How well do first-principles methods describe trigonal Mg3Sb2?

### Debye temperature
| source | value | notes |
|---|---|---|
| PET-OMat-S+D3(BJ) (machine-learned potential) | 244.7 K | calculated |
| r2SCAN meta-GGA | 245.1 K | calculated |
| BLYP+D3(BJ) | 268.9 K | calculated |
| r²SCAN+rVV10 | 254 K | calculated |
| r²SCAN+D3(BJ) | 257.6 K | calculated |
| DFT (PBE) | 228.7 K | calculated |
| SevenNet-0 (machine-learned potential) | 219.3 K | calculated |
| SevenNet-l3i5+D3(BJ) (machine-learned potential) | 213.6 K | calculated |
| PET-OMat-S (machine-learned potential) | 214.5 K | calculated |
| DFT (PBEsol) | 245.2 K | calculated |
| PBEsol+SOC | 237.9 K | calculated |
| PET-OMAD-S (machine-learned potential) | 244.8 K | calculated |
| LAK | 219.5 K | calculated |
| DFT-LDA | 252.7 K | calculated |
| lab | 241 K | single crystal, calorimetric, T^3 term of low-temperature heat capacity |

### Lattice thermal conductivity at 300 K
| source | value | notes |
|---|---|---|
| Boltzmann equation in PET-MAD, on a structure that the potential relaxed and DFT didn't, by the Boltzmann equation in a learned potential | 1.34 W/(m K) | calculated |
| DFT (PBEsol) | 1.701 W/(m K) | calculated |
| PET-MAD-S 1.6 (machine-learned potential) | 1.341 W/(m K) | calculated |
| r²SCAN+rVV10 | 1.6 W/(m K) | calculated |
| Boltzmann equation in the hybrid HSE06, by the Boltzmann equation in HSE06 | 1.37 W/(m K) | calculated |
| Boltzmann equation in r²SCAN+rVV10 | 1.55 W/(m K) | calculated |
| PET-OMat-S (machine-learned potential) | 1.123 W/(m K) | calculated |
| Boltzmann equation in r²SCAN | 1.36 W/(m K) | calculated |
| lab | 1.4 W/(m K) | thermal conductivity, 300 K |
| lab | 2.08 W/(m K) | thermal conductivity, 295 K |

### Band gap
| source | value | notes |
|---|---|---|
| BLYP | 0.15 eV | calculated |
| GW (G0W0 from PBEsol) | 0.56 eV | calculated |
| SCAN | 0.44 eV | calculated |
| GW (G0W0 from PBE) | 0.54 eV | calculated |
| PBE0 | 1.18 eV | calculated |
| GW (G0W0 from r²SCAN) | 0.96 eV | calculated |
| mBJ | 0.62 eV | calculated |
| DFT (PBEsol) | 0.12 eV | calculated |
| r²SCAN0 | 1.48 eV | calculated |
| DD-r²SCANH with spin-orbit coupling | 0.78 eV | calculated |
| r2SCAN meta-GGA | 0.60 eV | calculated |
| HSE06 hybrid DFT | 0.61 eV | calculated |
| vdW-DF-cx | 0.24 eV | calculated |
| HSE06, corrected for spin-orbit coupling | 0.46 eV | calculated |
| lab | 0.82 eV | α, 298 K |
| lab | 0.8 eV | - |

### Volume
| source | value | notes |
|---|---|---|
| PBE+D3(BJ) | 25.24 Å³/atom | calculated |
| HSEsol | 25.57 Å³/atom | calculated |
| r²SCAN-L | 25.78 Å³/atom | calculated |
| DFT (PBE) | 26.6 Å³/atom | calculated |
| PET-MAD-S 1.6+D3(BJ) (machine-learned potential) | 25.5 Å³/atom | calculated |
| HSE06+D3 | 24.5 Å³/atom | calculated |
| r2SCAN meta-GGA | 26.17 Å³/atom | calculated |
| DFT-LDA | 24.94 Å³/atom | calculated |
| rVV10 | 26.98 Å³/atom | calculated |
| HSE06 hybrid DFT | 26.13 Å³/atom | calculated |
| DFT (PBEsol) | 25.81 Å³/atom | calculated |
| OFR2 | 25.49 Å³/atom | calculated |
| SevenNet-l3i5+D3(BJ) (machine-learned potential) | 25.49 Å³/atom | calculated |
| MACE-MPA-0+D3(BJ) (machine-learned potential) | 25.6 Å³/atom | calculated |
| lab | 26.18 Å³/atom | diffraction |

### Hole mobility at 300 K
| source | value | notes |
|---|---|---|
| PBEsol on HSE06 bands + SOC | 243.6 cm²/(V s) | calculated |
| lab | 82 cm²/(V s) | hexagonal, 300 K |
| lab | 80 cm²/(V s) | - |

### Lattice constant c
| source | value | notes |
|---|---|---|
| DFT (PBEsol) | 7.182 Å | calculated |
| PBE0 | 7.214 Å | calculated |
| DFT (PBE) | 7.267 Å | calculated |
| revPBE | 7.32 Å | calculated |
| r²SCANh | 7.224 Å | calculated |
| r²SCAN0 | 7.201 Å | calculated |
| HSE06 hybrid DFT | 7.211 Å | calculated |
| DFT-LDA | 7.11 Å | calculated |
| r2SCAN meta-GGA | 7.244 Å | calculated |
| MS2 | 7.211 Å | calculated |
| BEEF-vdW | 7.337 Å | calculated |
| B3LYP | 7.339 Å | calculated |
| revPBE+D3 | 7.08 Å | calculated |
| r²SCAN+rVV10 | 7.216 Å | calculated |
| lab | 7.229 Å | D5_2 |
| lab | 7.244 Å | hexagonal |